Calculations on SnSiO4 [P21] (at 3 GPa) with GGA-PBE yield a mean atomic volume of 14 Å³ per atom. Calculations on SrS2 [I4/mcm] with SevenNet-0 (machine-learned potential) yield a Hill-averaged shear modulus GH of 14.77 GPa, an isotropic Young's modulus in the Voigt–Reuss–Hill (VRH) scheme of 39.63 GPa, a single-crystal elastic constant C11 of 65.81 GPa, a single-crystal elastic constant C12 of 42.20 GPa, a single-crystal elastic constant C13 of 24.73 GPa and a single-crystal elastic constant C33 of 62.45 GPa. Calculations on monoclinic Pb₃Si₅C₄Ge₄ [Pm] with r²SCAN yield an electronic DOS in a window of about ±0.4 eV centered on the Fermi energy of 0.293 states/eV per atom. Measurements on Ge (Fd-3m) find a volume of 22.64 Å³/atom (298 K, diffraction). Calculations on germanium-II with GFN1-xTB (tight binding) yield a mean atomic volume of 19 Å³ per atom. Calculations on orthorhombic ordered Sn₀.₅Ge₀.₅S [Pmc2₁] with MS2 yield an effective mass of electrons of 0.33 m0. Calculations on tetragonal Mg₂PdZn [P4/mmm] (uniaxial strain ∥ [001]: +1%) with revPBE (remark: doubtful) yield an average Fermi velocity of 9.536 10⁵ m/s. With r²SCAN, we obtain for Ru2Rh [C2/c] (-1.2% uniaxial strain along [001]) a largest Ru–ligand distance in the first coordination shell of 2.716 angstrom and a mean transverse normal strain of 0.370 %. Calculations on triclinic NaH₂As₃O₉ [P1̄] (+0.5% (001) biaxial strain) with GGA-PBEsol yield a strain energy Es of 0.089 meV per atom and a mean in-plane stress σ∥ (positive = tensile) of 0.471 GPa.